First-principles data

Compound	Symmetry	Case	Functional	Theoretical E_gap [eV]	measured
BaNiO3-type barium zirconium selenide	-	under 3 GPa pressure	PBE	0.00	-
tetragonal RbBiRu₂O₆	P4/mmm	at the lattice parameters of KBiRu₂O₆	PBE	0.00	-
tetragonal ZrZn₂Al	P4/mmm	at the lattice parameters of ZrZn₂Ga	rSCAN	0.00	-
tetragonal Ca₂AlTaO₆	P4/mmm	-	LDA	1.68	-
cubic strontium titanium oxide	Pm3̄m	-	GW (G₀W₀@PBE)	3.39	band gap 3.2 eV (298 K)
orthorhombic AgBi₃	Cmmm	-	PBE	0.00	-
rhombohedral Li₂NbBiO₆	R3̄	ε_biax = +2.25% in the (0001) plane, all other strains zero	PBE	1.07	-
hexagonal MoVS₂Se₂	P6̄m2	-	rev-vdW-DF2	0.00	-
cubic Ag₂Te (disilver telluride)	F4̄3m	-	PBE	0.00	Ag2Te (P21/c): band gap 0.03 eV (p-type sample, from transport analysis assuming acoustic phonon scattering (r = 0))
cubic Na₆AsPO₈	P23	under 2.5 GPa pressure	HSE06@PBE	5.46	-
tetragonal GeY₂S₄	I4̄m2	-	LDA	0.83	-
trigonal Si₃Ge₂Sn	P3m1	ε_biax = +1% in the (0001) plane, all other strains zero	B3LYP	1.30	-
rhombohedral KAsO₂ (potassium metaarsenite)	R3̄m	-	HSE06@PBE	1.51	-
Fe2PtNi	P4/mmm	-	RPBE	0.00	-
LiBiTi2O6	R3	-2% biaxial strain in the (0001) plane	r2SCAN+SOC	2.93	-
cubic ordered AlAs₀.₅Sb₀.₅	F4̄3m	-0.5% equibiaxial strain in (001)	HSE06@PBE	1.14	-
hexagonal WSSe	P6̄m2	at the lattice parameters of ReSSe	LDA	0.74	WSSe (P3m1): optical gap 1.84 eV (film, 1 layer, photoluminescence band centre)
trigonal Sr₃ZrSn₂O₉	P3̄m1	-	PBEsol	2.57	-
orthorhombic SrCaNb₂O₆	Imm2	-	r2SCAN	0.00	-
LaBi2AlO6	R3	at 7.5 GPa	HSE06@PBE	3.94	-
GaAlNP	P3m1	-3% biaxial strain in the (0001) plane	LDA	0.00	-
hexagonal Ca₂AsH	P6̄m2	under 6 GPa pressure	HSE06@PBE	2.18	-
HfVSe4	Cmmm	+2% uniaxial strain along [100]	HSE06	0.00	-
rhombohedral ordered Ge₀.₂₅Si₀.₇₅	R3m	ε_biax = +3% in the (0001) plane, all other strains zero	HSE06	1.10	-
guanajuatite (bismuth triselenide)	-	-	PBE	0.94	Bi2Se3 (tetradymite, R-3m): band gap 0.27 eV (298 K)
cubic perovskite caesium cadmium fluoride	-	+3.6% uniaxial deformation along [001]	PBEsol	3.06	-
rhombohedral Ba₂HgGa₂O₆	R3̄m	-	r2SCAN	1.13	-
B2 thallous bromide	-	-	PBE0	2.93	band gap 2.7 eV
monoclinic Ge₂Si	C2/m	-0.5% equibiaxial strain in (001)	GW (G₀W₀@PBEsol)	0.87	-
ZnO	F-43m	-	HSE06@PBE	2.40	band gap 3.27 eV (zinc blende)
monoclinic ordered Sn₀.₂₅Ge₀.₇₅Se	Pm	-	LDA	0.53	-
rhombohedral MgSnO₃ (magnesium metastannate)	R3̄	R3̄ ordering, 38% unlike pairs	revPBE+D3	1.71	MgSnO3 (phase not stated): optical gap 3.38 eV (film, direct allowed, spray-deposited from 1:1 Mg:Sn solution, annealed at 500 C, Tauc plot)